DFT results

Q: What does rev-vdW-DF2 give for GdCd4O10B3 [Cm, #8]?
A: The volume is 12 Å³ per atom.
Measurements on GdCd4O10B3 (Cm) find a volume of 12.04 Å³/atom (293 K, diffraction).

Task: estimate the OFR2 result for monoclinic Cu2GeS3.
Answer: volume 18 Å³ per atom

Q: What does DFT-PBEsol give for spinel Co3O4?
A: The volume is 9 Å³ per atom.
Experimentally, it has a volume of 9.43 Å³/atom (301 K, diffraction).

Q: What does optB88-vdW give for B4C [Cm]?
A: The volume is 7 Å³ per atom.

Task: estimate the PBE0 result for Heusler GaFeCo2.
Answer: volume 12 Å³ per atom
In the lab, GaFeCo2 (Fm-3m) shows a volume of 11.80 Å³/atom (diffraction).

Q: What does HSE06+D3 give for A15 V3Ge?
A: The volume is 13 Å³ per atom.
Measurements on V3Ge (Pm-3n) find a volume of 13.55 Å³/atom (diffraction).

Q: What does r2SCANh give for siderite (FeCO3) [R-3c]?
A: The volume is 10 Å³ per atom.
In the lab, FeCO3 (R-3c) shows a volume of 9.77 Å³/atom (diffraction).

Q: What does optB88-vdW give for AlSb [F-43m, #216]?
A: The volume is 30 Å³ per atom.
In experiments on it, the volume is 28.86 Å³/atom (diffraction).

Q: What does BLYP give for CdI2-type GeI2 [P-3m1, #164] (remark: it relaxed far from the starting structure)?
A: The volume is 73 Å³ per atom.
Experimentally, GeI2 (P-6m2) has a volume of 32.94 Å³/atom (diffraction).

Task: estimate the rev-vdW-DF2 result for Sr [Fm-3m, #225].
Answer: volume 52 Å³ per atom
Measurements on it find a volume of 56.32 Å³/atom (diffraction).

Q: What does MS2 give for Os [P63/mmc, #194]?
A: The volume is 14 Å³ per atom.
Measurements on Os (P63/mmc) find a volume of 13.99 Å³/atom (diffraction).

Q: What does hybrid DFT (HSE06) give for alpha-Ti3SiC2?
A: The volume is 12 Å³ per atom.
Experimentally, it has a volume of 11.89 Å³/atom (diffraction).

Task: estimate the r2SCANh result for CuBaSF [P4/nmm, #129].
Answer: volume 19 Å³ per atom

Task: estimate the RPBE result for PdSn2 [I41/acd].
Answer: volume 23 Å³ per atom
Measurements on it find a volume of 21.37 Å³/atom (diffraction).

Q: What does vdW-DF3-opt2 give for spinel-type K2HgC4N4?
A: The volume is 24 Å³ per atom.
As measured, K2HgC4N4 (Fd-3m) has a volume of 23.61 Å³/atom (diffraction).

Task: estimate the rVV10 result for NiLa3 [Pnma, #62].
Answer: volume 31 Å³ per atom

Q: What does hybrid DFT (HSE06) give for CdTl4I6 [P4/mnc, #128]?
A: The volume is 40 Å³ per atom.
When it is measured, the volume is 37.19 Å³/atom (293 K, diffraction).

Task: estimate the MACE-MPA-0 (a learned potential that was trained on PBE), at its own relaxed structure and not DFT's result for Sc5Si3 [P63/mcm, #193].
Answer: volume 20 Å³ per atom

Task: estimate the revPBE+D3 result for Heusler MnRh2Ge.
Answer: volume 13 Å³ per atom

Task: estimate the AM05 result for Fe4CaSb12 [Im-3, #204].
Answer: volume 22 Å³ per atom

Task: estimate the HSEsol result for Hg3Tl2S4 [C2/c, #15].
Answer: volume 26 Å³ per atom
As measured, it has a volume of 25.07 Å³/atom (293 K, diffraction).

Task: estimate the BEEF-vdW result for rocksalt BaS [Fm-3m, #225].
Answer: volume 34 Å³ per atom
Experimentally, it has a volume of 32.58 Å³/atom (diffraction).

Task: estimate the revPBE+D3 result for CeNaP2Se6 [P21/c, #14].
Answer: volume 24 Å³ per atom
Experimentally, CeNaP2Se6 (P21/c) has a volume of 25.52 Å³/atom (293 K, diffraction).

Task: estimate the HSEsol result for NbI5 [P-1, #2].
Answer: volume 39 Å³ per atom
In experiments on NbI5 (P-1), the volume is 37.95 Å³/atom (diffraction).